MgCuSiPN4 (space group I-4) | an optimally tuned hybrid (PBE-based, with a spin-orbit correction) | theoretical difference between the minimum direct gap and the fundamental gap with the optimally tuned hybrid functional: 0.93 eV
Nb3S5 (space group P42/n), (100) slab | r²SCAN | work function Φ: 5.17 eV
LiGa2Te4 (space group R-3m), (0001) surface | r²SCAN+rVV10 | work function Φ: 4.75 eV
orthorhombic Mn2B (space group Fddd), (101) surface, slab: large | r²SCAN | H adsorption energy (r2SCAN): -0.73 eV | Cl adsorption energy (r2SCAN): -1.76 eV | E_ads(H) − E_ads(Cl) (r2SCAN): 1.02 eV
Sc2Ti5Al13 (space group P4/mmm) | r²SCAN | shear modulus: 68 GPa | tensile modulus: 167 GPa
NaPt4CdB2 (space group I-42m) | r²SCAN | theoretical energy gap: 0.00 eV
Co3MnSi6 (space group P-3m1) | r²SCAN | volume: 11.6 Å³/atom
tetragonal germanium arsenide, (100) slab | r²SCAN | work function Φ: 4.79 eV
ordered W0.5Mo0.5O3 (space group Pmn21) | r²SCAN+rVV10 | volume: 12.3 Å³/atom
Ba7B30 (space group P4/mmm) | r²SCAN+rVV10 | volume: 13.3 Å³/atom
Pt3B (space group P6322) | RPBE (remark: on (11−20)) | C_dl (RPBE): 14.1 μF/cm² | RPBE potential of zero charge U_PZC: 0.68 V
ZrTmKSe4 (space group P2/c) | G0W0 with the Bethe-Salpeter equation (from r²SCAN) (remark: 4f levels left out) | theoretical optical energy gap from BSE on top of G0W0: 2.18 eV | lowest G₀W₀-BSE excitation energy at Q = 0: 2.18 eV | theoretical binding energy of the exciton associated with the optical gap: 0.29 eV
SnPd6Mn3 (space group C2/m) | r²SCAN | shear modulus: 60 GPa | tensile modulus: 160 GPa
CdMg5O6 (space group C2/m), neutral vacant O site (Vac_O) | r²SCAN | total magnetic moment difference (cell with one vacancy minus perfect cell): 0.00 μ_B
Cr2B (space group I4/mcm), (211) surface, no spin | r²SCAN | E_surf: 3.63 J/m²
Sn6RhGa16SbO40 (space group P1) | r²SCANh | volume: 11.8 Å³/atom
V7NbF16 (space group Immm) | r²SCAN+U | density: 4.07 g/cc | E_compound − E_competing phases: 75 meV per atom
ZrUY2N5H (space group P1) | r²SCAN | volume: 13.9 Å³/atom
Mg27TeSe26 (space group F-43m) | HSEsol | net magnetic moment μ: 0.00 μ_B/atom
TlRh (space group Pm-3m) | r²SCAN+rVV10 | net magnetic moment μ: 0.00 μ_B/atom
Sc6B8NF (space group P3m1) | r²SCAN | density: 3.73 g/cc | atomisation energy per atom: 6.24 eV per atom | total density of states (TDOS) at E_F: 0.261 per eV per atom
Zr7C3Te6 (space group P-31m) | OFR2 | net magnetic moment μ: 0.00 μ_B/atom
SnSb2 (space group P-3m1) | r²SCAN+rVV10 | shear modulus: 28 GPa | tensile modulus: 68 GPa
Pd2ScSb (space group Fm-3m), (331) slab | r²SCAN | work function Φ: 4.31 eV
Sn2BF7 (space group P213) | r²SCAN+rVV10 | volume: 16.6 Å³/atom [experimental value: Sn2BF7 (P21/c): volume = 16.80 Å³/atom (diffraction)]
NbPo2 (space group P63/mmc) | r²SCAN+rVV10 (remark: the magnetic order is undecided) | net magnetic moment μ: 0.00 μ_B/atom
CoZn3Se4 (space group P-4m2), (113) slab | r²SCAN | E_surf: 0.63 J/m²
inverse spinel Zn2SnO4 (space group Imma) | r²SCANh | volume: 11.5 Å³/atom
AcPtPb (space group P-62m) | r²SCAN | net magnetic moment μ: 0.00 μ_B/atom
TiSi39C40 (space group Cm) | OFR2 | volume: 10.5 Å³/atom
In7TlP8 (space group F-43m), (110) slab | the study of adsorption in HSE06+D4 (starting from r²SCAN+rVV10's structures) (remark: on one of two sides that nearly tie) | ΔE_O* (HSE06+D4): 0.89 eV | E_ads(O) − E_ads(S) (HSE06+D4): 1.23 eV
Sn2Zn2AsP3 (space group C2), (100) slab | r²SCAN | E_surf: 0.81 J/m²